Q: What does MACE-MPA-0 (machine-learned potential) give for TaNb3N4 (space group Imm2) (+2.4% biaxial strain in the (001) plane, other dimensions held)?
A: The elastic strain energy is 30.79 meV per atom and the mean in-plane normal stress in the tension-positive convention is 18.07 GPa.

Q: What does MACE-MPA-0 (machine-learned potential) give for niobium(II) oxide (NbO) (space group No. 221) ((001) plane strained biaxially by +1%) (remark: without LO-TO splitting)?
A: The maximum zone-center phonon frequency (no LO-TO splitting) is 456 cm⁻¹.

Task: estimate the PBE0@PBE result for rutile magnesium difluoride.
Answer: theoretical band gap E_g 9.87 eV
In the lab, it shows a band gap of 12.2 eV.

Q: What does DFT-PBEsol give for ZrHfSc4Si2O14 (space group No. 8) (remark: doubtful: it includes the strain energy of another functional's geometry)?
A: The formation enthalpy is -3.36 eV/atom.

Task: estimate the DFT (r2SCAN) result for Ti2ZrPb3O9 (space group No. 25).
Answer: a-axis length 3.979 Å, cell length b 11.83 Å, density 7.777 g cm⁻³, average nearest-neighbor distance 2.024 Å and maximum first-shell O–neighbour separation r_max 2.124 Å

Q: What does PBEsol+D3 give for BiAg2AsS4 (space group No. 12) (remark: doubtful: it includes the strain energy of another functional's geometry)?
A: The formation enthalpy is -0.30 eV/atom.

Task: estimate the DFT-PBE result for MoTa2NbC4 (space group No. 35).
Answer: density 11.00 g cm⁻³, average nearest-neighbor distance 2.235 Å, a-axis length 5.740 Å, cell length b 6.043 Å, c 5.213 Å and mean distance between the tantalum site and the 6 closest atoms 2.264 Å

Task: estimate the DFT-PBEsol result for low cristobalite (silicon(IV) oxide).
Answer: harmonic average of the effective mass of holes over crystal directions 2.041 m₀, Hill shear modulus 36.07 GPa, Young's modulus (Voigt–Reuss–Hill average) 70.04 GPa, single-crystal elastic constant C11 65.40 GPa, single-crystal elastic constant C12 9.55 GPa and single-crystal elastic constant C13 1.85 GPa
Experiment gives SiO2 (P41212) a shear modulus of 39.1 GPa (single crystal, Brillouin scattering), a Young's modulus of 65.17 GPa (α-cristobalite, 298 K, isotropic aggregate average from single-crystal elastic constants), a C11 of 59.4 GPa (single crystal, Brillouin scattering), a C12 of 3.8 GPa (Brillouin scattering) and a C13 of -4.4 GPa (Brillouin scattering).

Q: What does DFT (r2SCAN) give for Ni2OS (space group No. 187) (external pressure of 10 GPa) (remark: doubtful)?
A: The average Fermi velocity is 2.634 10⁵ m/s.

Q: What does DFT-PBEsol give for VYAs2 (space group No. 123)?
A: The magnetization M is 0.00 Bohr magnetons per atom.

Task: estimate the RPBE result for TaCs2Cl6 (space group No. 225).
Answer: Poisson's ratio (Voigt–Reuss–Hill average) 0.304, longitudinal acoustic velocity (polycrystalline average) 2.068 km s⁻¹, transverse wave speed c_T in a polycrystalline solid 1.098 km s⁻¹ and Debye temperature from elastic constants 110.1 K

Q: What does MACE-MPA-0 (machine-learned potential) give for Ag3Na3O2I2 (space group No. 115)?
A: The single-crystal elastic constant C44 is 18.33 GPa.

Task: estimate the DFT-PBE result for zinc-blende SnGe.
Answer: volume 29.9 A^3/atom

Q: What does DFT (LDA) give for InScY6N8 (space group No. 12) (remark: doubtful: it includes the strain energy of another functional's geometry)?
A: The formation enthalpy is -1.89 eV/atom.

Q: What does DFT (LDA) give for Zr2Ti3N5 (space group R-3m) (+1.5% shear strain between [0001] and [1-100])?
A: The electronic density of states near the Fermi level (within about 0.2 eV) is 0.378 states/eV per atom, the elastic strain energy is 1.602 meV per atom and the shear component of the stress tensor is 3.376 GPa.

Q: What does RPBE give for a free-standing 2D crystal of SnVSe3S?
A: The theoretical band gap E_g is 0.00 eV.

Q: What does DFT-PBEsol give for MnP-type cobalt monophosphide?
A: The volume is 11.1 A^3/atom.
When CoP (Pnma) is measured, the volume is 11.66 Å³/atom (diffraction).

Task: estimate the DFT-PBE result for GeSi2O6 (space group No. 5) ((010) plane strained biaxially by +1.5%).
Answer: volume 14.0 A^3/atom

Task: estimate the DFT (r2SCAN) result for TiFeKF6 (space group No. 74).
Answer: largest on-site spin moment 3.720 μ_B

Q: What does DFT-PBE give for IrCo3 (space group No. 25) ((001) plane strained biaxially by +3%)?
A: The theoretical band gap E_g is 0.00 eV.

Q: What does rVV10 give for FeBN2 (space group No. 187)?
A: The volume is 11.2 A^3/atom.

Task: estimate the SCAN result for Se (space group P3121) (-0.75% biaxial strain in the (0001) plane).
Answer: harmonic average of the effective mass of holes over crystal directions 0.241 m₀
When unstrained Se (trigonal, P3121) is measured, the hole mass is 1.4 m_e (density-of-states).

Q: What does SCAN give for cubic argentous oxide ((001) plane strained biaxially by -1%)?
A: The volume is 17.6 A^3/atom.
In experiments on unstrained Ag2O (Pn-3m), the volume is 17.98 Å³/atom (diffraction).

Task: estimate the DFT-PBEsol result for TaBi2SbO10 (space group P4mm) (at 4.5 GPa).
Answer: a-axis length 5.430 Å, c 9.199 Å, density 5.392 g cm⁻³, average nearest-neighbor distance 1.930 Å, shortest O–X distance (X in the first shell) 1.792 Å and maximum first-shell O–neighbour separation r_max 1.995 Å